Computed values

| Formula | Space group | System | Method | Remark | Result | observed |
|---|---|---|---|---|---|---|
| trigonal TlFe2Cl6 | P-31m, trigonal | - | DFT-r2SCAN | - | average volume per atom 27 Å³ per atom | - |
| tetragonal NdCo2Ge2 | I4/mmm, tetragonal | - | r²SCAN+rVV10 | - | ρ_calc 8.22 g/cm^3; energy above the convex hull of competing phases -35 meV per atom; total DOS at the Fermi energy 0.54 per eV per atom | - |
| quaternary Heusler MnCoNiSn | - | - | DFT-r2SCAN | - | theoretical band-gap energy 0.0 eV | - |
| tetragonal Tb2SbO2 | I4/mmm, tetragonal | - | DFT-r2SCAN | - | average volume per atom 20 Å³ per atom | - |
| scheelite-type SrWO4 | - | - | r²SCANh | - | heat of formation -2.9 eV/atom | formation enthalpy = -398.3 kcal/mol (298 K) |
| monoclinic ZnTiNb2O8 | C2/c, monoclinic | - | r²SCAN+rVV10 | - | ρ_calc 5.40 g/cm^3; energy above the convex hull of competing phases 3 meV per atom; cohesive energy of the solid 6.44 eV/atom | - |
| orthorhombic WMn2B4 | Immm, orthorhombic | - | DFT-PBEsol | - | largest local moment 1.58 Bohr magnetons; magnetization 0.67 T; spin polarization ratio at the Fermi energy (absolute value) 38 %; magnetic energy difference ΔE = E_other − EFM (lowest-energy other order) 27 meV per magnetic atom | - |
| rhombohedral Y3IrO6(11-23) slab | R-3, rhombohedral | - | DFT-r2SCAN | may be polar | surface energy per unit area 1.5 J m-2 | - |
| Nb4GaGeC2 | P-6m2 | - | DFT-r2SCAN | - | incompressibility 195 GPa | - |
| monoclinic Hf2Se3 | Cc, monoclinic | - | Meep, on r²SCAN | - | 365 nm extinction ratio as a wire-grid polarizer 12.6 dB; wire-grid transmission for the passed polarisation at 365 nm 72 % | - |
| HfTe2 | P-3m1 | (0001) surface | r²SCAN+rVV10 | - | workfunction 4.9 eV | - |
| L12 YAl3 | - | - | r²SCAN, from the Fermi surface | - | average plasma frequency 6.06 eV | - |
| orthorhombic ordered FeAs0.5P0.5 | Pmc21, orthorhombic | - | DFT-r2SCAN | - | ρ_calc 7.14 g/cm^3; energy above the convex hull of competing phases 50 meV per atom; cohesive energy of the solid 4.13 eV/atom; total DOS at the Fermi energy 0.09 per eV per atom | - |
| sulvanite Cu3NbSe4 | P-43m, cubic | - | Boltzmann equation in r²SCAN | - | ratio of coherence conductivity κc to total lattice thermal conductivity κL at 300 K (BTE with the r2SCAN functional) 1.00 %; κL,max/κL,min at 300 K (r2SCAN, BTE) 1.00; smallest principal value of the lattice thermal conductivity tensor at 300 K from the Boltzmann transport equation with r²SCAN 5.63 W m-1 K-1; average relative linewidth ⟨Γ/ω⟩ at 300 K from the r2SCAN phonon Boltzmann equation 1.60 %; Tr(κL)/3 (r2SCAN, T = 300 K) 5.6 W m-1 K-1 | - |
| rhombohedral CoPtF6 | R-3, rhombohedral | - | DFT-r2SCAN | - | heat of formation -1.8 eV/atom | - |
| orthorhombic LaTiO2N | I212121, orthorhombic | - | HSE06+D3 | - | average volume per atom 12 Å³ per atom | - |
| orthorhombic Mg2InPN4 | Pmn21, orthorhombic | - | DFT-r2SCAN | - | ρ_calc 4.37 g/cm^3; energy above the convex hull of competing phases 8 meV per atom; cohesive energy of the solid 4.41 eV/atom | - |
| SrS2 | I4/mcm | - | r²SCAN+rVV10 | - | average volume per atom 24 Å³ per atom | - |
| orthorhombic ordered IrSn0.5Si0.5 | Pmmn, orthorhombic | - | r²SCAN, from the optical spectrum | - | plasma frequency ωp of the free electrons 5.49 eV | - |
| Sc2O | I41/amd | compare: mixture | DFT-PBEsol | - | volume calculated with the PBEsol functional 15.12 Å³ per atom; E_form at the PBEsol level -2.090 eV/atom | - |
| Nb8TlC4 | C2/m | - | DFT-r2SCAN | - | electron-phonon resistivity at 300 K along the direction of highest conductivity 43.65 μΩ cm | - |
| high-temperature monoclinic BiPO4 | - | - | DFT-HSE06 | - | theoretical band-gap energy 5.2 eV | band gap = 4.54 eV (powder, diffuse reflectance) |
| rhombohedral Zr2V3Fe | R-3m, rhombohedral | - | r²SCAN+DMFT at 600 K with a fixed double counting, paramagnetic, from the conductivity under 0.5 eV | - | effective plasma frequency ωp from the DMFT optical spectral weight below 0.5 eV 4.25 eV | - |
| Sc4FeAl3 | P4/mmm | (104) surface | DFT-r2SCAN | - | workfunction 3.8 eV | - |